crystal & space group & case & method & remark & result & experiment \\
\hline
CaRu4Sn6 & #121 & (001) facet, 4.9 Å film & DFT-PBEsol & - & surface energy σ 1.5 J m⁻² & - \\
La6CSb2 & - & (111) film, about 12 Å thick (on the ordered crystal's own axes), with Y for the outermost La & DFT (r2SCAN) & - & electron work function 3.5 eV & - \\
Ag4Cu3 & I4/mmm & - & PET-MAD-S 1.6 (machine-learned potential) & - & volume 15 Å³/atom & - \\
In5Ga3Te8 & I4/mmm & - & HISS & - & density of states within about 0.4 eV of the Fermi energy 0.344 states/eV per atom & - \\
Ba2GeTe5 & #8 & neutral tellurium-site vacancy (V_{Te}) (site 2 of 4), 32-atom cell & MS1 & - & density of states within about 0.4 eV of the Fermi energy 0.123 states/eV per atom & - \\
BaRuPF & #129 & - & EV93 & - & theoretical electronic band gap 0.0 eV & - \\
BiMnSe3 & P21/m & (100) surface, 12.0 Å film & hybrid DFT (HSE06) & - & density of states within about 0.2 eV of the Fermi energy 0.200 states/eV per atom; spin polarisation near the Fermi level 100 %; largest local magnetic moment (spin contribution) 4.117 μB & - \\
Ag3AuSn2S4Te2 & #1 & - & B3PW91 & doubtful: it includes the strain energy of another functional's geometry & E_mix (ref. Ag2SnS2Te and Au2SnS2Te, both Cmc21) 11.06 meV atom⁻¹ & - \\
ScAgSn & #186 & (10-10) facet, 3.9 Å film & TASK & - & electron work function 3.5 eV & - \\
LaVO4 & P21/c & Ce substituting for La, 1 in 4 & hybrid DFT (HSE06) & doubtful & theoretical largest energy gap near the Fermi level 2.693 eV & LaVO4 (P21/c): optical gap 3.4 eV (roughly, from a Tauc plot that assumes an indirect gap, at room temperature, by diffuse reflectance, on a polycrystal) \\
Li2Ta3N5 & #12 & (110) facet, 7.7 Å film & hybrid DFT (HSE06) & doubtful: it includes the strain energy of another functional's geometry & surface energy σ 1.3 J m⁻² & - \\
Ru4Ni3 & C2/m & - & hybrid DFT (HSE06) & - & density of states within about 0.2 eV of the Fermi energy 0.674 states/eV per atom & - \\
tantalum disulfide (TaS2) & #166 & aluminum atom occupying a tantalum lattice site (Al_{Ta}), 1 in 8 & r2SCAN+D3(BJ) & - & cell parameter a 3.387 Å; lattice parameter c 35.64 Å; ⟨d⟩ from the doped site to its 6 NNs 2.401 Å; relative change in mean atomic volume 0.358 % & - \\
YZr2Zn9 & #166 & - & hybrid DFT (HSE06) & - & theoretical electronic band gap 0.0 eV & - \\
tin monosulfide (SnS) & #87 & - & hybrid DFT (HSE06) & - & enthalpy of formation -0.4 eV per atom & SnS (Pnma): formation enthalpy -100 kJ/mol (298 K) \\
Ag5Pb2O6 & #162 & cadmium atom occupying a silver lattice site (Cd_{Ag}) (3-fold site), 1 in 10 & hybrid DFT (HSE06) & doubtful: it includes the strain energy of another functional's geometry & substitutional energy -0.8 eV & - \\
CuAl2-type Ta2Ni & I4/mcm & In substituting for Ta, 1 in 16 & DFT (r2SCAN) & - & density of states within about 0.4 eV of the Fermi energy 0.830 states/eV per atom & - \\
Ta2W & #164 & (10-11) facet, 9.2 Å film & r2SCAN+SOC & - & electron work function 3.4 eV & - \\
Ba2Cu4AsSb3 & #21 & phosphorus atom occupying an antimony lattice site (P_{Sb}) (4-fold site), 1 in 9 & DFT-PBEsol & - & density of states within about 0.4 eV of the Fermi energy 0.346 states/eV per atom & - \\
WO3 & P4/nmm & - & vdW-DF3-opt1 & - & elastic modulus C44 58.67 GPa; Poisson's ratio νH in the Hill approximation 0.274; polycrystalline longitudinal sound velocity 6.747 km/s; polycrystalline transverse sound velocity 3.763 km/s; Debye temperature ΘD from the average sound velocity 517.3 K & WO3 (phase not stated): Debye temperature 380 K (1 to 55 K, calorimetric, heat capacity) \\
Ti3VWC5 & #160 & boron atom occupying a carbon lattice site (B_{C}) (site 4 of 5), 1 in 20 & N12 & doubtful: it includes the strain energy of another functional's geometry & substitutional energy -0.7 eV & - \\
Hf4IrAs & #124 & (101) facet, 4.2 Å film & DFT-PBEsol & - & density of states within about 0.2 eV of the Fermi energy 0.995 states/eV per atom & - \\
TaAu5 & #38 & (010) facet, 7.0 Å film & HSEsol & - & theoretical electronic band gap 0.0 eV & - \\
Ge6SnSe8 & #148 & nanosheet, 2 layers & DFT (r2SCAN) & - & E_vac − E_CBM 4.8 eV & - \\